First-principles data

Compound  Space group  System  expt.  Functional  Remark  Result
Cd2Mg2STe2Se  Amm2  -  -  DFT (r2SCAN)  -  mean distance from Te to its 4 nearest neighbours 2.785 Å
nickel monosilicide  Pmmn  shear strain of +1.12% between the [001] and [010] directions  -  hybrid DFT (HSE06)  -  density of states within about 0.2 eV of the Fermi level 0.203 states/eV per atom; mean Fermi velocity 7.474 10⁵ m/s; energy relative to the unstrained cell 0.604 meV/atom; shear stress 1.534 GPa
LaHAt₂  P6₃/mmc  -  -  rVV10  -  volume 32.0 Å³ per atom
GaCa₃O  Pm-3m  ε_biax = +0.8% in the (001) plane  -  MACE-MPA-0 (machine-learned potential)  -  energy relative to the unstrained cell 0.635 meV/atom; mean in-plane stress, positive in tension 0.568 GPa
KTlS2  I4/mcm  -  -  DFT-LDA  -  volume 24.1 Å³ per atom
ordered Rb₀.₅Na₂.₅P  P3m1  -  -  DFT (r2SCAN)  -  volume 27.0 Å³ per atom
InLaOTe₂  Aem2  -  -  DFT (PBEsol)  -  formation energy -1.60 eV per atom
Cu₂V₃  I4/mmm  P = 9 GPa  -  DFT (r2SCAN)  -  change in volume -4.271 %
ordered Hf₀.₅Ti₀.₅V₂  F-43m  -  -  DFT (PBEsol)  without LO-TO splitting  highest zone-center phonon frequency 297 cm⁻¹
Ga₂B₅As₂Sb₅  R3m  -  -  DFT (r2SCAN)  -  volume 19.5 Å³ per atom
ordered Mg₀.₅Zn₀.₅PbAs₂  I-4  -  -  hybrid DFT (HSE06)  -  formation energy -0.17 eV per atom
RuNaF₆  P312  -  -  SevenNet-0 (machine-learned potential)  -  formation energy -2.03 eV per atom
N₂H₈AtCl  F-43m  P = 1.5 GPa  -  DFT (PBEsol)  without LO-TO splitting  highest zone-center phonon frequency 3103 cm⁻¹
AlInCd₃S₆  R3m  -  -  HSE06+D3(BJ)  -  calculated band gap 0.52 eV
RaCd2Sb2  P-3m1  at 6 GPa  -  DFT (PBEsol)  -  lowest optical phonon at the zone centre (negative if imaginary) 43.24 cm⁻¹
ordered BaGe₀.₅Si₀.₅N₂  I-4  -  -  optB88-vdW  -  calculated smallest direct gap 2.584 eV
W8AlC3  P422  -  -  MS-PBEl  -  formation energy 0.45 eV per atom
strontium gallate  Fd-3m  -  -  DFT (r2SCAN)  -  lowest optical phonon at the zone centre (negative if imaginary) 119.3 cm⁻¹; mean electronic relative permittivity 3.800; long-wavelength refractive index (mean over directions) 1.950; birefringence (extraordinary less ordinary index) 0.000
PdRuZr₄  P4/mmm  -  -  DFT (PBEsol)  -  resistivity times mean free path, ρλ (in the basal plane) 10.17 10⁻¹⁶ Ω m²; resistivity times mean free path, ρλ (along c) 17.62 10⁻¹⁶ Ω m²; Poisson's ratio (Hill average) 0.319; longitudinal speed of sound in a polycrystal 5.131 km/s; transverse speed of sound in a polycrystal 2.647 km/s; elastic Debye temperature 331.3 K
W₅Ti  P-3m1  -  -  EAM (force field)  -  volume 16.2 Å³ per atom
PbGeSi  C2/m  -  -  PET-OMat-S (machine-learned potential)  -  formation energy 0.25 eV per atom
C54 titanium disilicide  -  -  a = 4.8, b = 8.27, c = 8.55 Å (quoted from Rosenkranz and Frommeyer, on the paper's own axes), density = 4 g/cm³ (300 K)  DFT (r2SCAN)  -  lattice constant a 4.776 Å; lattice constant b 8.225 Å; lattice constant c 8.528 Å; density 4.125 g/cm³; mean distance to the nearest neighbour 2.529 Å; shortest distance from Si to its first shell of neighbours 2.519 Å
arsenic triselenide  P-3m1  P = 4 GPa  As2Se3 (amorphous) at ambient pressure: density = 4.63 g/cm³  HSE06+D3  -  lattice constant a 3.671 Å; lattice constant c 9.108 Å; density 6.041 g/cm³; mean distance to the nearest neighbour 2.601 Å; shortest distance from Se to its first shell of neighbours 2.569 Å; longest distance from Se to its first shell of neighbours 2.730 Å
ordered Sn₀.₅Ge₀.₅S₂  Pc  -  -  DFT (r2SCAN)  -  formation energy -0.42 eV per atom